When the (100) surface of YNiO3 (Pnma) (11.0 Å film) is calculated with DFT (r2SCAN), the surface energy γ is 1.51 J/m2.

We ran hybrid DFT (HSE06) on a Ga$_{2}$SiSe(110) slab (I-42d, No. 122) (4.0 Å thick film) and found that its EA is 3.70 eV.

We ran DFT (r2SCAN) on a CoPt$_{2}$Cu(11-20) slab (R3m, No. 160) (4.0 Å thick film) and found that its mean nearest-neighbour distance is 2.474 Å, its film thickness (nucleus to nucleus) is 2.603 Å and its smallest interatomic separation is 2.211 Å.

When a neutral Pd-site vacancy ($\mathrm{V_{Pd}}$) (site 1 of 3) in Fe$_{4}$PtPd$_{3}$ (Cmmm, No. 65) (32-atom simulation cell) is calculated with DFT (r2SCAN), the mean outward NN displacement Δr around the defect is -0.041 Å and the maximum change in position of a host atom is 0.057 Å.

We ran DFT (r2SCAN) on a (001) surface slab of TaMo (film thickness ~11 Å, {110}-oriented with respect to the parent cubic axes, W in place of the outermost Ta) and found that its work function is 4.70 eV.

We ran DFT (PBEsol) on Mo substituting for Mn (8-fold site) in MnFe5Ge3 (P-31m) (1 in 4) and found that its near-Fermi-level density of states (DOS, window half-width ≈ 0.4 eV) is 0.896 states/eV per atom, its spin polarisation near the Fermi level is 4.37 %, its total spin magnetic moment of the cell is 26.84 μB and its maximum local spin moment is 2.623 μB.

Experiment gives bulk PbSe0.5Te0.5 (alloy, Fm-3m) a band gap of 0.3 eV (300 K, optical gap). When a Pb$_{2}$SeTe(100) slab (I4$_{1}$/amd, No. 141) (9.4 Å thick film) is calculated with HISS+SOC, the calculated bandgap is 0.33 eV.

When Au incorporated on the Pd sublattice ($\mathrm{Au_{Pd}}$) (13-fold site) in Pd$_{8}$SnAs$_{2}$ (P-1, No. 2) (1/24 substitution) is calculated with DFT (PBEsol), the near-Fermi-level density of states (DOS, window half-width ≈ 0.4 eV) is 0.380 states/eV per atom.